Computed values

Crystal & Symmetry & System & lab value & Method & Remark & Result \\
\hline
BaGa$_{2}$S$_{2}$Te$_{2}$ & Cccm, #66 & - & - & PET-MAD-S 1.6 (machine-learned potential) & - & shear modulus (VRH average) 15.37 GPa; modulus of elasticity (Hill average) 39.01 GPa; Γ-point frequency of the computational cell's topmost phonon branch 354.8 1/cm; ν (Hill average) 0.269; polycrystalline P-wave velocity 3.287 km/s; isotropic aggregate V$_{S}$ 1.847 km/s \\
ordered Hf$_{0.5}$Ti$_{0.5}$S$_{2}$ & P-3m1, #164 & biaxial ε$_{∥}$ = +3.6%, (0001) plane & - & r2SCAN+D3(BJ) & - & E$_{strain}$ 27.25 meV per atom; average in-plane normal stress (+ tensile, − compressive) 5.699 GPa \\
2H β-gallium selenide & - & - & smallest direct gap = 1.97 eV (powder, diffuse reflectance) & PBE0 & - & calculated smallest direct gap 2.472 eV \\
La$_{2}$PSe & P4/mmm, #123 & with the lattice vectors of La$_{2}$AsSe & - & DFT-r2SCAN & - & 300 K lattice-scattering resistivity in the basal plane 21.67 μΩ-cm; phonon resistivity ρ$_{ph}$ parallel to c at room temperature 21.65 μΩ-cm; electron-phonon coupling parameter 0.262; mean free path of electrons at room temperature 9.642 nm \\
Rb$_{2}$TlInO$_{4}$ & P2/m, #10 & - & - & r2SCAN+D4 & - & low-frequency dielectric constant 11.8 \\
Ca$_{6}$Cu$_{2}$AuBi$_{3}$ & Immm, #71 & - & - & DFT (LDA) & doubtful: it includes the strain energy of another functional's geometry & enthalpy of formation -0.60 eV per atom \\
LaMnSbO$_{6}$ & P312, #149 & biaxial ε$_{∥}$ = -1%, (10-10) plane & - & DFT-r2SCAN & without LO-TO splitting & top zone-centre optical mode 700 1/cm \\
BeCdSnSiP$_{4}$ & I-4, #82 & - & - & DFT-HSE06 & - & calculated energy band gap 1.52 eV \\
ordered BeTe$_{0.75}$Se$_{0.25}$ & Amm2, #38 & - & - & r2SCAN+D3(BJ)-ATM & - & calculated smallest direct gap 2.351 eV \\
Co2Al2SnSi & Imma & - & - & DFT-HSE06 & - & calculated energy band gap 0.00 eV \\
Sc$_{2}$Ru$_{3}$Pt & R-3m, #166 & - & - & DFT-HSE06 & - & minimum optical phonon frequency ω$_{min}$ at the Γ point (imaginary modes negative) 82.14 1/cm \\
Cu2SiTe3 & Cmc21 & - & - & rVV10 & - & calculated energy band gap 0.18 eV \\
anti-CdI2-type tantalum hemicarbide & - & sheared by +2.4% between the [11-20] and [1-100] axes & - & DFT-PBEsol & - & average DOS within approximately ±0.2 eV of the Fermi level 0.242 states/eV per atom; E$_{strain}$ 4.111 meV per atom; shearing stress (τ) 3.930 GPa \\
BiAsO4 & I41/a & - & - & DFT-PBEsol & - & minimum optical phonon frequency ω$_{min}$ at the Γ point (imaginary modes negative) 79.63 1/cm \\
Co$_{8}$N & Fm-3m, #225 & - & - & DFT-r2SCAN & - & mass density 8.736 g/cm³; mean nearest-neighbour (NN) spacing 2.025 angstrom; a-axis lattice constant 7.173 angstrom; average Co-site bond length (first coordination sphere) 2.406 angstrom \\
Rb2Ag2HfS4 & C222 & - & - & HISS+SOC & - & effective mass of electrons 0.38 m_0 \\